Simulation summary

When Sr2VO4 (I4/mmm) is measured, the band gap is 0.2 eV (film, optical conductivity). We ran r²SCAN+U on alpha-Sr2VO4 (I4/mmm) and found that its calculated direct band gap is 1.00 eV.
Measurements on CaF2 (Fm-3m) find a smallest direct gap of 12.1 eV (far-UV reflectance). We ran hybrid DFT (HSE06) on cubic calcium difluoride and found that its calculated direct band gap is 9.72 eV.